Calculated properties

With DFT (PBEsol), we obtain for Pb2AgAu2Ni3 in Amm2, no. 38 a ΔH_f of 0.2 eV/atom.

Calculations on PdFe2Cr in Fm-3m, no. 225 with TASK (remark: not the ground state) yield a net spin moment of 2.7 μB per atom.

With SCAN+rVV10, we obtain for CuAuO in P21/m, no. 11 a calculated minimum direct band gap of 0.435 eV.

Calculations on In3AgNd in I4mm, no. 107 with PET-OMat-S (machine-learned potential) yield a V/N of 26 Å3/atom.

With PET-OMAD-S (machine-learned potential), we obtain for Nb3TiCN3 in P3m1, no. 156 a lowest optical phonon frequency at Γ (imaginary shown as negative) of 110.7 1/cm.

With rSCAN, we obtain for BiBa2SbO6 in Cm, no. 8 (remark: doubtful: it includes the strain energy of another functional's geometry) a ΔH_f of -2.2 eV/atom.

With DFT (r2SCAN), we obtain for Zn2Pb2SeTe3 in P-4m2, no. 115 (at 1.5 GPa) a V/N of 33 Å3/atom.

With hybrid DFT (HSE06), we obtain for ZrHfCN in P4mm, no. 99 (remark: doubtful: it includes the strain energy of another functional's geometry) a ΔH_f of -1.5 eV/atom.

With OFR2, we obtain for WPt4 in I4/m (+1.2% biaxial strain in the (110) plane) a calculated E_gap of 0.0 eV.

Calculations on W2SSe2Te in P3m1, no. 156 (+0.8% biaxial strain in the (0001) plane) with HSE06+D3 yield an ε_⊥ (normal to the (0001) plane) of -0.283 %.

With DFT (r2SCAN), we obtain for CaCu2Ga in R-3m an a of 4.198 Å, a lattice parameter c of 14.88 Å, a crystallographic density D_x of 5.197 g/cm³ and a mean nearest-neighbour (NN) spacing of 2.552 Å.

Calculations on ScNiNO in Pmmm with DFT (PBEsol) yield a density of electronic states g(E) within roughly 0.4 eV on either side of the Fermi level of 0.341 states/eV per atom and a highest spin magnetic moment among all atomic sites of 1.110 μB.

With N12, we obtain for CuMoF6 in P-3 a net spin moment of 0.3 μB per atom.

Calculations on Mg2Nb2Sc in I4/mmm (on the lattice of Mg2Hf2Sc) with DFT (r2SCAN) yield a bulk modulus K of 52 GPa.

With DFT (PBEsol), we obtain for WV in Cmmm, no. 65 a transverse sound velocity v_t of the polycrystalline aggregate of 2.578 km s⁻¹ and an elastic-constant Debye temperature T_D of 354.8 K.

Calculations on Sr2GeO2Te2 in C2/m, no. 12 (at 3 GPa) with MGGAC yield a calculated minimum direct band gap of 1.454 eV.

With DFT-LDA, we obtain for Na2PdF3Cl in Amm2 (remark: doubtful: it includes the strain energy of another functional's geometry) a ΔH_f of -2.0 eV/atom.

Calculations on AlAsSiS in P3m1, no. 156 with mBEEF (remark: doubtful: it includes the strain energy of another functional's geometry) yield a ΔH_f of -0.6 eV/atom.

With MACE-MPA-0 (machine-learned potential), we obtain for ZrHfAg2Y2S8 in C2/m, no. 12 a V/N of 24 Å3/atom.

Calculations on Ba4Ge2N4Br2ICl in P1, no. 1 with DFT-LDA (remark: doubtful: it includes the strain energy of another functional's geometry) yield a ΔH_f of -1.4 eV/atom.

Calculations on AlIn2YN4 in P4/mmm, no. 123 with hybrid DFT (HSE06) yield a calculated E_gap of 1.1 eV.

With rev-vdW-DF2, we obtain for B2 PdAl in Pm-3m (-1% uniaxial strain along [111]) a V/N of 14 Å3/atom.

With DFT (r2SCAN), we obtain for AlRu5Ti4 in P4/mmm, no. 123 a crystallographic density D_x of 8.439 g/cm³, a mean nearest-neighbour (NN) spacing of 2.625 Å, an a of 3.058 Å, a lattice parameter c of 15.22 Å and a mean distance between the titanium site and the 12 closest atoms of 2.781 Å.

Calculations on Sn2AuPdLa in P4/nmm, no. 129 (+1.5% uniaxial strain along [110]) with DFT (PBEsol) yield a density of electronic states g(E) within roughly 0.2 eV on either side of the Fermi level of 0.407 states/eV per atom, an elastic strain energy of 1.006 meV atom⁻¹ and a longitudinal stress in uniaxial tension (+) or compression (−) of 0.956 GPa.

Calculations on Bi4S2TeSeCl4 in Cm, no. 8 with DFT-LDA yield an effective mass of electrons of 0.51 mₑ.

Calculations on CdPb2NSb in P4/mmm, no. 123 with OFR2 yield a density of electronic states g(E) within roughly 0.2 eV on either side of the Fermi level of 0.277 states/eV per atom.

With DFT (PBEsol), we obtain for Al7As5Sb2 in R3m, no. 160 a ΔH_f of -0.3 eV/atom.

With DFT (PBEsol), we obtain for rhombohedral perovskite lanthanum aluminate (+3.6% shear strain between [1-100] and [11-20]) (remark: doubtful) a directionally averaged hole effective mass (harmonic mean) of 1.464 mₑ.

Calculations on Cu2GeTe3 in Cc with MS1 (remark: doubtful: it includes the strain energy of another functional's geometry) yield a ΔH_f of -0.1 eV/atom. Experiment gives Cu2GeTe3 (phase not stated) a formation enthalpy of -92 kJ/mol, or -0.159 eV/atom (298 K, EMF).

Calculations on Li3Mg in Pm-3m, no. 221 with DFT (PBEsol) yield a crystallographic density D_x of 0.941 g/cm³, a mean nearest-neighbour (NN) spacing of 3.042 Å, an a of 4.302 Å and a mean distance between the lithium site and the 12 closest atoms of 3.042 Å.

With DFT (r2SCAN), we obtain for GaAl3Au2Rh4Mn2Ti4 in Fmm2, no. 42 (-3% uniaxial strain along [010]) a distance from aluminum to the furthest atom in its first coordination sphere of 3.442 Å and an average lateral strain of 1.122 %.

With vdW-DF-cx, we obtain for fcc nickel (-0.75% uniaxial strain along [111]) a V/N of 10 Å3/atom. Measurements on unstrained Ni (Fm-3m) find a volume of 10.94 Å³/atom (293 K, diffraction).